Calculations on trimagnesium dinitride in #194 (-2.25% biaxial strain parallel to (0001)) with HSE06 yield a volume of 12.0 Å³/atom. With BEEF-vdW, we obtain for Al3PAsSb in C2221 (at 3 GPa) a volume of 23.7 Å³/atom. With LDA, we obtain for Al4S4TeSe in Imm2 a volume of 23.6 Å³/atom. Calculations on Zr2CN in #58 with r2SCAN+SOC yield a volume of 12.6 Å³/atom. Calculations on WIn2PO8 in #65 with MS1 yield a volume of 11.1 Å³/atom. With r2SCAN, we obtain for KAgMgSeS in P-1 a volume of 27.1 Å³/atom. With MACE-MPA-0 (machine-learned potential), we obtain for Fe2Cu3 in #139 a volume of 12.0 Å³/atom. Measurements on NiFe (P4/mmm) find a volume of 11.49 Å³/atom (diffraction). Calculations on L10 NiFe in P4/mmm with HSE03 (remark: doubtful: it relaxed to a cell whose proportions differ from the given one's by over 8%) yield a volume of 11.9 Å³/atom. Calculations on HfZr2SiC4 in #156 with SevenNet-l3i5+D3(BJ) (machine-learned potential) yield a volume of 14.8 Å³/atom. Calculations on W3Ag in #65 with vdW-DF-cx yield a volume of 16.1 Å³/atom. With r2SCAN+D3(BJ)-ATM, we obtain for Hf2PSe2 in #166 a volume of 22.0 Å³/atom. In experiments on AuSn (P63/mmc), the volume is 22.35 Å³/atom (diffraction). Calculations on δ-AuSn with MS1 yield a volume of 22.3 Å³/atom. Calculations on BaSr2FeO5 in #71 with r2SCAN yield a volume of 14.8 Å³/atom. With PET-OMat-S (machine-learned potential), we obtain for MgVRu2 in #123 a volume of 14.4 Å³/atom. As measured, unstrained Sn (I41/amd) has a volume of 27.06 Å³/atom (298 K, diffraction). With PBEsol, we obtain for white tin (elemental tin) (-1.2% biaxial strain parallel to (100)) a volume of 26.6 Å³/atom. Experimentally, unstrained TaPd2 (Immm) has a volume of 15.36 Å³/atom (diffraction). Calculations on TaPd2 in Immm (-2.25% biaxial strain in the (100) plane) with vdW-DF-cx yield a volume of 15.1 Å³/atom. Calculations on Bi4O4TeS in Cmmm with LAK yield a volume of 20.1 Å³/atom. Calculations on LaPdGa2Si in Imm2 with optB88-vdW yield a volume of 19.6 Å³/atom. With PBEsol+SOC, we obtain for ScTi3N4 in #221 a volume of 9.7 Å³/atom. With MS0, we obtain for GaAlSb2 in R3m (-1.2% biaxial strain in the (0001) plane) a volume of 28.7 Å³/atom. Experimentally, LaIrSi3 (I4mm) has a volume of 18.04 Å³/atom (diffraction). Calculations on LaIrSi3 in I4mm with OFR2 yield a volume of 18.0 Å³/atom. Calculations on Sn3S5Se in #157 (-1.5% biaxial strain parallel to (0001)) with r2SCAN+D3(BJ) yield a volume of 23.2 Å³/atom. With r2SCAN+D3(BJ), we obtain for Au2SiS3 in #36 a volume of 22.4 Å³/atom. Calculations on Al5P4As in #82 (under an applied pressure of 2 GPa) with GFN1-xTB (tight binding) yield a volume of 20.9 Å³/atom.